MgMoO4 (space group P4/nbm)
functional: DFT-PBEsol
volume: 10.6 Å³ per atom
experiment: MgMoO4 (C2/m): volume 13.23 Å³/atom (293 K, diffraction)

Cu₃Ni₃Sn₂ (space group Pm, #6)
functional: DFT-r2SCAN
volume: 13.2 Å³ per atom

Ga₇Ti₃ (space group C2/m, #12)
functional: MACE-MPA-0 (machine-learned potential)
volume: 15.7 Å³ per atom

YGaO3 (space group Pm-3m)
functional: DFT (LDA)
volume: 10.9 Å³ per atom

Nb₃SeTe₇W (space group R3m, #160)
functional: rev-vdW-DF2
volume: 25.5 Å³ per atom

Sr2TeSeV4O16 (space group C2/m), at 6 GPa
functional: SevenNet-0 (machine-learned potential)
volume: 13.9 Å³ per atom

Mn3Fe2Co2 (space group Fmmm)
functional: DFT-r2SCAN
volume: 12.8 Å³ per atom

Ca₂Ga₄O₉Sr (space group R32, #155)
functional: DFT-PBEsol
volume: 11.6 Å³ per atom

MgPbBi2 (space group P4/mmm)
functional: DFT-r2SCAN
volume: 29.3 Å³ per atom

Ag3LaZr2 (space group P4/mmm)
functional: DFT-r2SCAN
volume: 22.4 Å³ per atom

Zr4NiPd3Bi4 (space group Fmm2)
functional: rev-vdW-DF2
volume: 23.7 Å³ per atom

BiLa₂Te (space group Cmme, #67)
functional: PET-OMat-S (machine-learned potential)
volume: 35.5 Å³ per atom

CaHfO₆Sc₂ (space group P4/mmm, #123)
functional: MACE-MPA-0+D3(BJ) (machine-learned potential)
volume: 12.5 Å³ per atom

Pb6Cd4Se4TeS5 (space group Pm)
functional: DFT-PBEsol
volume: 25.0 Å³ per atom

CMg₂NTi₄ (space group P3̄m1, #164), uniaxial strain ε = -3% along [0001]
functional: rMS-RPBEl
volume: 14.9 Å³ per atom

SrPd2In (space group Pmmn)
functional: SevenNet-l3i5 (machine-learned potential)
volume: 24.0 Å³ per atom